Simulation summary

GGA-PBE gives a film with its surfaces parallel to the (111) planes of Au (approx. thickness 9 Å, Mo instead of the outermost Au) a net magnetic moment μ of 0.1 Bohr magnetons per atom.
LDA gives a two-dimensional crystal of S4 Sn1 V1 a net magnetic moment μ of 0.1 Bohr magnetons per atom.
GGA-PBE predicts that the (001) surface of Ga1 Ge1 Mn1 in #129 (5.9 Å slab) has a net magnetic moment μ of 0.8 Bohr magnetons per atom.
GGA-PBEsol gives the (0001) surface of ilmenite NiTiO3 in R-3 (13.6 Å film) (remark: not the ground state) a net magnetic moment μ of 0.4 Bohr magnetons per atom.
Experiment gives NiFe (alloy, Fm-3m) a saturation moment per atom of 1.64 μB (magnetic induction). GGA-PBE predicts that L10 NiFe in P4/mmm has a net magnetic moment μ of 1.6 Bohr magnetons per atom.
GGA-PBE predicts that the (110) surface of Co1 Ni1 Ru2 in #47 (6.3 Å slab) (remark: doubtful) has a net magnetic moment μ of 0.3 Bohr magnetons per atom.
GGA-PBEsol predicts that Fe1 Pb1 Ru2 in #225 has a net magnetic moment μ of 1.1 Bohr magnetons per atom.
PBE+U predicts that a two-dimensional crystal of Ni1 O3 P1 in #12 (2-layer) (remark: not the ground state) has a net magnetic moment μ of 0.4 Bohr magnetons per atom.
LDA gives a sheet of CrPS4 in C2/m (1 layer) a net magnetic moment μ of 0.5 Bohr magnetons per atom.
AM05 predicts that Al1 Sb1 V1 in #151 has a net magnetic moment μ of 0.0 Bohr magnetons per atom.
r2SCAN+rVV10 gives the (110) surface of C2 Gd1 in #139 (13.0 Å slab) (remark: not the ground state) a net magnetic moment μ of 2.3 Bohr magnetons per atom.
GGA-PBEsol predicts that the (010) surface of Cd1 Mn1 Te3 Zn1 in #44 (6.6 Å slab) has a net magnetic moment μ of 0.8 Bohr magnetons per atom.
GGA-PBEsol predicts that Co1 Cr2 Fe1 O6 in #146 has a net magnetic moment μ of 1.1 Bohr magnetons per atom.
r2SCAN+rVV10 gives Ni1 O6 Sr2 W1 in #87 (remark: not the ground state) a net magnetic moment μ of 0.2 Bohr magnetons per atom.
GGA-PBEsol predicts that the (100) surface of O4 Ta1 V1 in #65 (13.1 Å slab) has a net magnetic moment μ of 0.3 Bohr magnetons per atom.
GGA-PBE predicts that the (110) surface of Ag1 Mn2 Ni1 in #123 (4.1 Å slab) has a net magnetic moment μ of 2.2 Bohr magnetons per atom.
GGA-PBE gives the (10-10) surface of Mn1 Te2 Zn1 in #164 (3.6 Å slab) a net magnetic moment μ of 1.2 Bohr magnetons per atom.
r²SCAN predicts that the (110) surface of Heusler MnNi2Sb in #225 (4.2 Å slab) has a net magnetic moment μ of 1.3 Bohr magnetons per atom.
GGA-PBEsol predicts that the (100) surface of Cr1 Cu1 F4 in #65 (6.8 Å slab) has a net magnetic moment μ of 0.5 Bohr magnetons per atom.
GGA-PBEsol predicts that Cd1 Mn1 Te2 in #164 has a net magnetic moment μ of 1.2 Bohr magnetons per atom.
GGA-PBEsol predicts that a two-dimensional crystal of H4 Mg1 Mn1 O4 (remark: not the ground state) has a net magnetic moment μ of 0.5 Bohr magnetons per atom.
r²SCAN gives the (110) surface of α-Fe (11.8 Å slab) a net magnetic moment μ of 2.6 Bohr magnetons per atom.
r²SCAN predicts that the (110) surface of Co1 Mn1 in #221 (6.0 Å slab) has a net magnetic moment μ of 2.5 Bohr magnetons per atom.
GGA-PBE predicts that the (11-20) surface of Fe1 Mn1 Te2 in #164 (6.2 Å slab) (remark: doubtful) has a net magnetic moment μ of 1.4 Bohr magnetons per atom.
GGA-PBEsol gives Co2 Fe1 P2 W1 in #31 a net magnetic moment μ of 0.4 Bohr magnetons per atom.
GGA-PBE predicts that Ca1 Cr4 Mg1 O8 in #216 (remark: not the ground state) has a net magnetic moment μ of 0.9 Bohr magnetons per atom.
LDA predicts that Ge2 Mn3 Pd3 Si1 in #189 has a net magnetic moment μ of 1.0 Bohr magnetons per atom.
GGA-PBE gives the (100) surface of MnFeGaBi in Pmn21 (4.1 Å film) a net magnetic moment μ of 1.4 Bohr magnetons per atom.
GGA-PBE gives the (0001) surface of Fe3 Re1 in #194 (4.0 Å slab) a net magnetic moment μ of 0.6 Bohr magnetons per atom.
GGA-PBEsol predicts that the (0001) surface of Fe3 Sn1 in #194 (4.3 Å slab) has a net magnetic moment μ of 1.9 Bohr magnetons per atom.
GGA-PBEsol gives RuCo2 in P-3m1 (remark: not the ground state) a net magnetic moment μ of 0.9 Bohr magnetons per atom.
BLYP predicts that the (001) surface of B20 MnSi in #198 (8.9 Å slab) has a net magnetic moment μ of 0.7 Bohr magnetons per atom.